According to SevenNet-0 (machine-learned potential), c-ZrO2 (at 7.5 GPa) has a volume of 11.0 Å³ per atom. Experimentally, ZrO2 (Fm-3m) at ambient pressure has a volume of 10.99 Å³/atom (diffraction).
At the PBEsol level, orthorhombic Ge3Si2C (space group Imm2) (at 10 GPa) shows a volume of 16.2 Å³ per atom.